DFT results

Au1 C2 N3 in #63 was studied in r²SCAN+D3(BJ), where its E_f equals 0.39 eV atom⁻¹.
Within r2SCAN, H4 La1 Y1 in #129 (superlattice, 2/2 stacking) is found to have an E_f of -0.76 eV atom⁻¹.
Within SCAN, B4 Ga1 P4 Sb1 in #44 (remark: doubtful: it includes the strain energy of another functional's geometry) is found to have an E_f of -0.13 eV atom⁻¹.
Within PBEsol, Al5 As6 In2 P1 in #160 is found to have an E_f of -0.36 eV atom⁻¹.
Within rev-vdW-DF2, Pb2GeSn in Pmm2 is found to have an E_f of 0.24 eV atom⁻¹.
Within PBEsol, Ca2 Ga4 S5 Se3 in #6 is found to have an E_f of -1.09 eV atom⁻¹.
Within MACE-MPA-0 (machine-learned potential), Nb1 Ti1 in #227 is found to have an E_f of 0.02 eV atom⁻¹.
Hf2Sn2Se5S3 in Cm was studied in r²SCAN+D3(BJ), where its E_f equals -1.09 eV atom⁻¹.
Within RPA@r²SCAN, In4 Ni3 Pd1 in #229 is found to have an E_f of -0.25 eV atom⁻¹.
Mg2Zn3S4Se in Imm2 was studied in PBEsol, where its E_f equals -1.01 eV atom⁻¹.
Within HSE06, Au2 Mo1 in #227 (remark: doubtful: it includes the strain energy of another functional's geometry) is found to have an E_f of 0.86 eV atom⁻¹.
CaMg2Ga2 in I4/mmm was studied in HSE06, where its E_f equals -0.32 eV atom⁻¹.
Within PBEsol, Al3 Ca3 O14 Si2 Ta1 in #150 is found to have an E_f of -3.10 eV atom⁻¹.
Within SevenNet-0 (machine-learned potential), Mg6ZnGa in I4/mmm is found to have an E_f of -0.05 eV atom⁻¹.
AgCr2BiBr8 in I422 was studied in HSE06 (remark: not the ground state), where its E_f equals -0.86 eV atom⁻¹.
Within PET-OMat-S (machine-learned potential), W2MoC3 in Cm is found to have an E_f of -0.19 eV atom⁻¹.
Within PET-OMat-S (machine-learned potential), Al5 As3 P2 in #119 is found to have an E_f of -0.53 eV atom⁻¹.
Ga2 Mg1 Sc1 in #123 was studied in r2SCAN, where its E_f equals -0.50 eV atom⁻¹.
Al1 Mo1 N2 in #156 was studied in PET-MAD-S 1.6 (machine-learned potential), where its E_f equals -0.84 eV atom⁻¹.
cadmium selenide in #160 was studied in r²SCAN+SOC (remark: doubtful: it includes the strain energy of another functional's geometry), where its E_f equals -0.76 eV atom⁻¹. Measurements on CdSe (P63mc) find a formation enthalpy of -32.6 kcal/mol (300 K).
Within AM05, ZrNi5 in Cmmm (remark: doubtful: it includes the strain energy of another functional's geometry) is found to have an E_f of -0.27 eV atom⁻¹. When ZrNi5 (F-43m) is measured, the formation enthalpy is -209.9 kJ/mol, or -0.3625 eV/atom (powder, calorimetry).
Within r2SCAN, Ba2Cd3AuGe4 in C222 is found to have an E_f of -0.46 eV atom⁻¹.
H3 Na2 Rb1 in #71 was studied in PET-MAD-S 1.6 (machine-learned potential), where its E_f equals -0.24 eV atom⁻¹.
Ba1 La1 Pd2 in #123 was studied in HSE06 (remark: doubtful: it includes the strain energy of another functional's geometry), where its E_f equals -0.79 eV atom⁻¹.
Within PBEsol, Au1 Nb1 Sc1 Ti1 in #99 is found to have an E_f of -0.28 eV atom⁻¹.
Hf1 P3 Y2 in #164 was studied in PET-OMAD-S (machine-learned potential), where its E_f equals -1.58 eV atom⁻¹.
Mo1 Pd1 Ti2 in #225 was studied in r2SCAN, where its E_f equals -0.41 eV atom⁻¹.
Al1 Pt1 Ta1 in #216 was studied in PET-MAD-S 1.6 (machine-learned potential), where its E_f equals -0.73 eV atom⁻¹.
Ge1 Mo1 P3 Ta3 in #38 was studied in HSE06 (remark: doubtful: it includes the strain energy of another functional's geometry), where its E_f equals -0.78 eV atom⁻¹.
hafnium diarsenide in #129 was studied in OFR2, where its E_f equals -0.81 eV atom⁻¹.
Within WC, Mg2 Se3 Sn2 Te1 in #8 (remark: doubtful: it includes the strain energy of another functional's geometry) is found to have an E_f of -0.73 eV atom⁻¹.
Within r2SCAN, Ga2 Li2 S3 Se1 in #5 is found to have an E_f of -1.17 eV atom⁻¹.